Calculations on a neutral Vac_O center (site 3 of 8) in ordered Mg0.5Zn0.5O [Cm] (periodic cell with 32 atoms) with r2SCAN+D3(BJ)-ATM yield a calculated largest spacing between adjacent energy levels near the Fermi level of 1.986 eV and a calculated occupied-unoccupied gap of 1.986 eV. Measurements on Mg0.5Zn0.5O (alloy, P63mc) find a band gap of 4.5 eV (film). Calculations on Se substituting for I (site 1 of 2) in β-BiI [C2/m] (1 in 12) with r2SCAN+rVV10 yield a calculated largest spacing between adjacent energy levels near the Fermi level of 0.614 eV and a calculated occupied-unoccupied gap of 0.000 eV. When BiI (C2/m) is measured, the band gap is 0.12 eV (at 316 K, by angle-resolved photoemission, on a single crystal). With DFT-LDA, we obtain for As substituting for Si (site 1 of 3) in GeSi5 [I-4m2] (1 in 25) (remark: doubtful: the k-points may have missed a band edge, or a crossing of bands) a calculated largest spacing between adjacent energy levels near the Fermi level of 0.473 eV. Calculations on an As_S center in Cs2Na2TeS [P4mm] (substituted fraction x = 1/4) with HSE06@PBE yield a calculated largest spacing between adjacent energy levels near the Fermi level of 1.068 eV, a calculated occupied-unoccupied gap of 1.009 eV, a cell spin magnetic moment of 1 Bohr magnetons and a max. atomic spin moment m_s of 0.258 Bohr magnetons. Calculations on AgI [I-4m2] (at a (001) biaxial strain of +3%) with hybrid DFT (HSE06) yield a calculated largest spacing between adjacent energy levels near the Fermi level of 2.466 eV and a calculated occupied-unoccupied gap of 2.466 eV. Measurements on unstrained AgI (phase not stated) find a band gap of 2.7 eV (298 K). With HSEsol, we obtain for a Mg_In center in YInAlGaO6 [R3] (substituted fraction x = 1/4) a calculated largest spacing between adjacent energy levels near the Fermi level of 4.463 eV, a calculated occupied-unoccupied gap of 0.114 eV, a cell spin magnetic moment of 1 Bohr magnetons and a max. atomic spin moment m_s of 0.109 Bohr magnetons. Calculations on a Nb_Ta center in Ta2O5 [Pbam] (substituted fraction x = 1/8) with DFT (PBE) yield a calculated largest spacing between adjacent energy levels near the Fermi level of 2.958 eV and a calculated occupied-unoccupied gap of 2.958 eV. In the lab, undoped Ta2O5 (Amm2) shows a band gap of 4.0 eV (powder, diffuse reflectance). With DFT (PBEsol), we obtain for a neutral O vacancy (4-fold site) in ZnSiO3 [R32] (40-atom cell) a calculated largest spacing between adjacent energy levels near the Fermi level of 2.768 eV and a calculated occupied-unoccupied gap of 2.768 eV. With HSEsol, we obtain for wurtzite InN [P63mc] a calculated largest spacing between adjacent energy levels near the Fermi level of 0.669 eV and a calculated occupied-unoccupied gap of 0.669 eV. In experiments on it, the band gap is 0.7 eV (wurtzite, 298 K, approximate). Calculations on pyrite-type RuS2 [Pa-3] with hybrid DFT (HSE06) yield a calculated largest spacing between adjacent energy levels near the Fermi level of 1.800 eV and a calculated occupied-unoccupied gap of 1.800 eV. Experiment gives RuS2 (Pa-3) a band gap of 1.4 eV (laurite, approximate value). With r2SCANh, we obtain for Bi substituting for Cd (site 1 of 3) in BeCd3Zn2S6 [P3m1] (1 in 9) a calculated largest spacing between adjacent energy levels near the Fermi level of 1.737 eV, a cell spin magnetic moment of 1 Bohr magnetons and a max. atomic spin moment m_s of 0.294 Bohr magnetons. With DFT (PBE), we obtain for LiNbWO6 [R3] a calculated largest spacing between adjacent energy levels near the Fermi level of 2.821 eV and a calculated occupied-unoccupied gap of 2.821 eV.